Calculated properties

Within WC, Pb substituting for Ga (next to 4 Bi) in InGa2SbBi2 in P3m1 (1 in 8) is found to have a density of states within about 0.4 eV of the Fermi level of 0.162 states/eV per atom.
Na6SbPS8 in #81 was studied in GGA-PBE, where its volume equals 23.0 Å³/atom.
An ultrathin sheet of 1T-titanium(IV) selenide (5 layers) was studied in DFT-LDA, where its work function equals 5.61 eV.
S substituting for Cl in a sheet of V2Cl3Br3 (8.33% S) was studied in r²SCAN (remark: doubtful: the cells may differ in a second way, such as a distortion that only some of them made, so their differences needn't come from the stated change), where its electron affinity equals 5.88 eV.
Within GGA-PBEsol, Zn substituting for Ni in MnFeNi6 in Fm-3m (1 in 24) is found to have a density of states within about 0.4 eV of the Fermi level of 0.831 states/eV per atom, a spin polarisation near the Fermi level of -23.54 %, a net spin moment of the cell of 37.92 μB and a largest spin moment on one atom of 3.077 μB.
alpha-wolfram (110) (9.0 Å film) was studied in PW91 (remark: doubtful: it includes the strain energy of another functional's geometry), where its surface energy equals 3.16 J/m2. In the lab, W (Im-3m) shows a mean surface energy of 2.8 J/m² (crystal-vapor).
Within GGA-PBEsol, Y2ScAlO6 (11-20) in #187 (3.5 Å film) is found to have a mean distance to the nearest neighbour of 1.946 Å, a distance between the film's outermost nuclei of 2.283 Å and a shortest distance between two atoms of 1.777 Å.
The (100) surface of RuNiSnSi in Pmn21 (7.4 Å film) was studied in GGA-PBE, where its mean distance to the nearest neighbour equals 2.354 Å, its distance between the film's outermost nuclei equals 5.459 Å and its shortest distance between two atoms equals 2.247 Å.
TiVSi4 in #22 was studied in PET-OMat-S (machine-learned potential), where its volume equals 13.5 Å³/atom.
An iron atom occupying a cobalt lattice site (Fe_Co) (next to 9 Co and 3 Pd) in Co5Pd in #155 (1 in 20) was studied in GGA-PBEsol, where its substitution energy equals 0.04 eV.
Within MACE-MPA-0 (machine-learned potential), an aluminum atom occupying a tin lattice site (Al_Sn) in α-tin(II) oxide (1 in 16) (remark: doubtful: it includes the strain energy of another functional's geometry) is found to have a substitution energy of -1.39 eV.
Within GGA-PBE, Hf3SeS5 in #157 is found to have a hole mass (harmonic mean over directions) of 0.585 m_e.
Within GGA-PBE, PtPdSi2 (010) in #26 (12.1 Å film) is found to have a density of states within about 0.2 eV of the Fermi level of 0.477 states/eV per atom.
Sn3SiO8 in #5 was studied in GGA-PBEsol, where its electron effective mass equals 0.28 m_e.
P substituting for N (site 2 of 3) in HfTi3N4 in Pmmm (25% P) was studied in GGA-PBE, where its density of states within about 0.4 eV of the Fermi level equals 0.491 states/eV per atom.
Within SCAN, chromium thiobromide in #59 is found to have a largest spin moment on one atom of 2.986 μB. As measured, it has an ordered moment of 3.09 μB (orthorhombic FeOCl-type, for Cr, 1.8 K, neutron powder diffraction).
rutile magnesium difluoride in #136 was studied in GGA-PBEsol, where its volume equals 10.9 Å³/atom. In experiments on MgF2 (P42/mnm), the volume is 10.88 Å³/atom (diffraction).
Within SevenNet-0+D3(BJ) (machine-learned potential), Hf substituting for Nb (site 1 of 4) in TaNb2N3 in Cm (1 in 12) is found to have a substitution energy of -1.08 eV.
RbBa3 in #194 was studied in PET-MAD-S 1.6 (machine-learned potential), where its formation energy equals 0.13 eV/atom.
Within GGA-PBE, an ultrathin sheet of tungsten(IV) sulfide is found to have a calculated band gap of 2.00 eV.
ditantalum silicide (101) in #140 (9.8 Å film) was studied in RPBE, where its density of states within about 0.2 eV of the Fermi level equals 0.827 states/eV per atom.
Within PBE+D3(BJ), an ultrathin sheet of BiVP2Br2 in #6 (2 layers) is found to have a mean distance to the nearest neighbour of 2.487 Å, a height between the outermost atoms of 8.959 Å and a mean spacing of the layers of 5.765 Å.
Within GGA-PBEsol, WMo (010) in #67 (8.9 Å film) is found to have a work function of 4.79 eV.
Within r²SCAN, a neutral vacant zinc site (Vac_Zn) (site 1 of 2) in Mg2CdZn2O5 in #8 (30-atom cell) is found to have a mean outward shift of the defect site's first shell of neighbours of 0.259 Å and a largest shift of a host atom of 0.289 Å.
Within r²SCAN, diamond cubic elemental silicon (111) in #227 (15.8 Å film, hydrogen-capped) is found to have an ionization potential of 4.90 eV.
Within PBE+U, Ni4TiGeO8 in F-43m (remark: not the ground state) is found to have a largest spin moment on one atom of 1.796 μB.
Y2Sc2InN5 (110) in #139 (9.5 Å film) was studied in DFT-LDA, where its ionization potential equals 3.84 eV.
Within GGA-PBEsol, Fe5Co (010) in #65 (6.0 Å film) is found to have a magnetic moment of 2.49 μB/atom.
Within GGA-PBEsol, elemental tantalum in #229 is found to have a volume of 17.7 Å³/atom. Experiment gives it a volume of 18.06 Å³/atom (diffraction).
The (100) surface of BaFe2PAs in I4mm (5.8 Å film) was studied in GGA-PBEsol (remark: doubtful), where its density of states within about 0.2 eV of the Fermi level equals 1.313 states/eV per atom.
FeB-type hafnium monosilicide (001) in #62 (13.0 Å film) was studied in PW91, where its work function equals 4.08 eV.
Within GGA-PBEsol, a neutral vacant selenium site (Vac_Se) (site 2 of 2) in a sheet of Ga6Se3Te2S (36-atom cell) (remark: doubtful) is found to have an ionization potential of 5.47 eV.